{"formula": "Nb2MoCo", "sg": "P4/mmm", "case": "+3.6% uniaxial strain along [001]", "xc": "r2SCAN meta-GGA", "remark": "without LO-TO splitting", "highest optical phonon frequency at Γ [cm-1]": 238}
{"formula": "CdZn6Te7", "sg": "R3m", "xc": "GGA-PBEsol", "remark": "without LO-TO splitting", "highest optical phonon frequency at Γ [cm-1]": 200}
{"formula": "Ga3AlPSb3", "sg": "Cm", "case": "+2% equibiaxial strain in (010), other strain components zero", "xc": "GGA-PBEsol", "remark": "without LO-TO splitting", "highest optical phonon frequency at Γ [cm-1]": 360}
{"formula": "Y2Au2In", "sg": "Cmmm", "xc": "HSE06 hybrid DFT", "remark": "without LO-TO splitting", "highest optical phonon frequency at Γ [cm-1]": 150}
{"formula": "MoFe3Si2", "sg": "P4/mmm", "xc": "GGA-PBEsol", "remark": "without LO-TO splitting", "highest optical phonon frequency at Γ [cm-1]": 448}
{"formula": "Nb2H", "sg": "C2/m", "xc": "HSEsol", "remark": "without LO-TO splitting", "highest optical phonon frequency at Γ [cm-1]": 1933}
{"formula": "Cd3SnSeTe3", "sg": "P4/mmm", "xc": "r2SCAN meta-GGA", "remark": "without LO-TO splitting", "highest optical phonon frequency at Γ [cm-1]": 150}
{"formula": "Mg4SnSe2Te3", "sg": "R3m", "case": "+1% biaxial strain parallel to (0001)", "xc": "PET-OMat-S (machine-learned potential)", "remark": "without LO-TO splitting", "highest optical phonon frequency at Γ [cm-1]": 273}
{"formula": "hexagonal gallium monophosphide", "measured": "GaP (F-43m): highest zone-centre phonon = 366 cm⁻¹ (300 K, infrared reflectivity)", "xc": "GGA-PBEsol", "remark": "without LO-TO splitting", "highest optical phonon frequency at Γ [cm-1]": 366}
{"formula": "KGeP", "sg": "P63mc", "xc": "GGA-PBEsol", "remark": "without LO-TO splitting", "highest optical phonon frequency at Γ [cm-1]": 359}
{"formula": "TiPt6Pd", "sg": "P4/mmm", "case": "at 5 GPa", "xc": "r2SCAN meta-GGA", "remark": "without LO-TO splitting", "highest optical phonon frequency at Γ [cm-1]": 207}
{"formula": "stannous telluride", "sg": "Pnma", "case": "at 4 GPa", "xc": "r2SCAN+rVV10", "remark": "without LO-TO splitting", "highest optical phonon frequency at Γ [cm-1]": 147}
{"formula": "Y2AgF8", "sg": "C2/m", "case": "cell parameters taken from La2AgF8", "xc": "HSE06 hybrid DFT", "remark": "without LO-TO splitting", "highest optical phonon frequency at Γ [cm-1]": 412}
{"formula": "Ir3Pd3Ge2Si", "sg": "Amm2", "xc": "MACE-MPA-0 (machine-learned potential)", "remark": "without LO-TO splitting", "highest optical phonon frequency at Γ [cm-1]": 382}
{"formula": "InGaAsBi", "sg": "P-4m2", "case": "cell parameters taken from InGaAsSb", "xc": "PET-OMat-S (machine-learned potential)", "remark": "without LO-TO splitting", "highest optical phonon frequency at Γ [cm-1]": 218}
{"formula": "Cd3Cu", "sg": "Pmm2", "xc": "PET-OMAD-S (machine-learned potential)", "remark": "without LO-TO splitting", "highest optical phonon frequency at Γ [cm-1]": 182}
{"formula": "Ta2MoAu", "sg": "Fm-3m", "xc": "HSE06 hybrid DFT", "remark": "without LO-TO splitting", "highest optical phonon frequency at Γ [cm-1]": 210}
{"formula": "Sc2AlGaN4", "sg": "C2/m", "xc": "GGA-PBEsol", "remark": "without LO-TO splitting", "highest optical phonon frequency at Γ [cm-1]": 661}
{"formula": "MnCoPtAl", "sg": "F-43m", "xc": "HSE06 hybrid DFT", "remark": "without LO-TO splitting", "highest optical phonon frequency at Γ [cm-1]": 291}
{"formula": "WCu2", "sg": "I4/mmm", "case": "cell parameters taken from TaCu2", "xc": "HSEsol", "remark": "without LO-TO splitting", "highest optical phonon frequency at Γ [cm-1]": 217}
{"formula": "Ga3N2As", "sg": "P3m1", "case": "-1% biaxial strain parallel to (10-10)", "xc": "GGA-PBEsol", "remark": "without LO-TO splitting", "highest optical phonon frequency at Γ [cm-1]": 635}
{"formula": "InSbSe3", "sg": "Cmc21", "case": "under uniaxial strain of -3% in the [100] direction", "xc": "MACE-MPA-0+D3(BJ) (machine-learned potential)", "remark": "without LO-TO splitting", "highest optical phonon frequency at Γ [cm-1]": 217}
{"formula": "titanium(IV) telluride", "sg": "P63mc", "xc": "HSE06+D3(BJ)", "remark": "without LO-TO splitting", "highest optical phonon frequency at Γ [cm-1]": 317}
{"formula": "V4Au", "sg": "I4/m", "case": "cell parameters taken from Ta4Au", "xc": "GGA-PBEsol", "remark": "without LO-TO splitting", "highest optical phonon frequency at Γ [cm-1]": 203}
{"formula": "Sc2ZrGaC", "sg": "P4/mmm", "xc": "PET-OMat-S (machine-learned potential)", "remark": "without LO-TO splitting", "highest optical phonon frequency at Γ [cm-1]": 562}
{"formula": "MgZn3Se2Te2", "sg": "P3m1", "xc": "GGA-PBEsol", "remark": "without LO-TO splitting", "highest optical phonon frequency at Γ [cm-1]": 304}
{"formula": "Mg2ScPd2", "sg": "C2/m", "xc": "HISS+SOC", "remark": "doubtful: it relaxed to a cell whose proportions differ from the given one's by over 8%; without LO-TO splitting", "highest optical phonon frequency at Γ [cm-1]": 292}
{"formula": "Sc2N", "sg": "R-3m", "xc": "PET-OMat-S (machine-learned potential)", "remark": "without LO-TO splitting", "highest optical phonon frequency at Γ [cm-1]": 464}
{"formula": "Mg4CdO5", "sg": "C2/m", "xc": "GGA-PBEsol", "remark": "without LO-TO splitting", "highest optical phonon frequency at Γ [cm-1]": 577}
{"formula": "Pt5Cu", "sg": "P-62m", "xc": "HSE06 hybrid DFT", "remark": "without LO-TO splitting", "highest optical phonon frequency at Γ [cm-1]": 180}
{"formula": "cubic lithium zinc antimonide", "xc": "PET-OMAD-S (machine-learned potential)", "remark": "without LO-TO splitting", "highest optical phonon frequency at Γ [cm-1]": 285}
{"formula": "KVI3", "sg": "P63/mmc", "xc": "r2SCAN meta-GGA", "remark": "not the ground state; without LO-TO splitting", "highest optical phonon frequency at Γ [cm-1]": 230}